Calculated properties

Task: estimate the DFT (PBE) result for a Mg atom occupying a Cd lattice site (Mg(Cd)) in ordered Zn₀.₇₅Cd₀.₂₅Se (P-43m) (1/4 substitution).
Answer: cell length a 5.843 Å, avg. dopant–NN distance (4 neighbors) 2.573 Å and change in cell volume per atom -0.666 %

Q: What does PET-OMat-S (machine-learned potential) give for Ir₃Rh (010) (C2/m) (5.4-Å-thick slab)?
A: The specific surface energy is 2.77 J/m².

Q: What does GFN1-xTB (tight binding) give for a P atom occupying a Ge lattice site (P(Ge)) in Si₄Ge₃C (P-43m) (1/12 substitution)?
A: The electronic density of states near the Fermi level (within about 0.4 eV) is 0.107 states/eV per atom.

Task: estimate the EAM (force field) result for fct CoPt.
Answer: average volume per atom 12.9 Å³ per atom
As measured, it has a volume of 13.34 Å³/atom (diffraction).